{"compound": "KAgSb2S4", "space_group": "C2", "system": "(100) surface, 17.1 Å film", "method": "PBE+D3", "calculated smallest valence-to-conduction band gap at the same k-point [eV]": 1.306}
{"compound": "orthorhombic tungsten molybdenum silicide (W2MoSi6)", "space_group": "Fmmm", "system": "neutral Si(W), 27-atom supercell, referenced to the pure elements", "method": "optB88-vdW", "remark": "doubtful: it includes the strain energy of another functional's geometry", "energy of formation [eV]": 4.79}
{"compound": "Cs2SnI6 double perovskite", "system": "(111) surface, 20.0 Å thick layer", "method": "PBE+D3", "E_vac − E_VBM [eV]": 5.60, "measured": "Cs2SnI6 (Fm-3m): ionisation energy = 5.94 eV (powder, 300 K, UPS)"}
{"compound": "zirconium oxide (ZrO2)", "system": "(010)-oriented film, approximately 10 Å thick, with Se on the outermost O sites", "method": "HSE06@PBE", "E_vac − E_CBM [eV]": 3.94}
{"compound": "cubic intermetallic CoCuAl", "space_group": "F-43m", "system": "(110) surface, 9.7 Å thick layer", "method": "DFT-LDA", "remark": "doubtful: the run may have ended in a false, metastable or unconverged electronic or spin state", "degree of spin polarisation around EF [%]": -31.83}
{"compound": "monoclinic Pb6S5Se", "space_group": "P2/m", "method": "DFT (r2SCAN)", "cell parameter a [Å]": 7.357, "cell parameter along the b axis [Å]": 4.248, "cell parameter along the c axis [Å]": 10.41}
{"compound": "tetragonal lithium iron phosphide (LiFeP)", "space_group": "P4/nmm", "system": "neutral V(Li), calculated in a cell of 24 atoms", "method": "DFT (PBEsol)", "electronic DOS in a window of about ±0.4 eV centered on the Fermi energy [states/eV per atom]": 0.702}
{"compound": "Ga2AlAsSb2", "space_group": "Imm2", "method": "WC", "remark": "doubtful: the gap is so narrow that the bands may be inverted", "orientationally averaged effective hole mass (harmonic average) [m₀]": 0.060}
{"compound": "trigonal SbAlSe3", "space_group": "P3m1", "system": "Ti(Sb), 25% Ti doping", "method": "DFT-LDA", "remark": "doubtful: the moment doesn't fit the electron count, so bands are partly filled on this k-mesh", "net magnetic moment of the simulation cell (spin only) [μB]": 0.777, "maximum local spin moment [μB]": 0.585}
{"compound": "hexagonal ordered Ta0.5Nb0.5N", "space_group": "P-6m2", "system": "(11-20) surface, 8.9 Å thick layer", "method": "DFT (PBE)", "mean NN distance [Å]": 2.158, "slab thickness d between the centres of the outermost atoms [Å]": 7.221, "separation of the closest pair of atoms [Å]": 2.047}
{"compound": "triclinic Ta6NbSbN8O8", "space_group": "P1", "method": "SevenNet-l3i5+D3(BJ) (machine-learned potential)", "formation energy per atom [eV/atom]": -1.68}
{"compound": "intermetallic TiMo", "system": "(010)-oriented film, ~12 Å slab cut parallel to {110} of the cubic parent structure, with Ni occupying the outermost Ti sites", "method": "optB88-vdW", "electronic DOS in a window of about ±0.2 eV centered on the Fermi energy [states/eV per atom]": 1.347, "degree of spin polarisation around EF [%]": -0.58, "maximum local spin moment [μB]": 0.225}
{"compound": "triclinic Ge9Si11P", "space_group": "P1", "system": "long dopant–dopant distance", "method": "SevenNet-0 (machine-learned potential)", "energy of the pair relative to the two isolated defects [eV]": -0.032}
{"compound": "rhombohedral scandium indium oxide (ScInO3)", "space_group": "R3c", "method": "SevenNet-l3i5 (machine-learned potential)", "C44 [GPa]": 66.21}
{"compound": "tetragonal NaAgSc2Te2Se2", "space_group": "P4/mmm", "system": "Ni(Ag), 1/4 substitution", "method": "DFT (PBE)", "cell parameter a [Å]": 5.714, "cell parameter along the c axis [Å]": 5.863, "mean dopant–neighbour distance over the 6 closest atoms [Å]": 2.695, "change in cell volume per atom [%]": -1.564}
{"compound": "Bi3SbSeSTe4", "system": "neutral Sb(Bi) (next to 1 Se and 5 Te) in a sheet, calculated in a cell of 20 atoms", "method": "DFT-LDA", "remark": "doubtful", "E_vac − E_CBM [eV]": 4.55}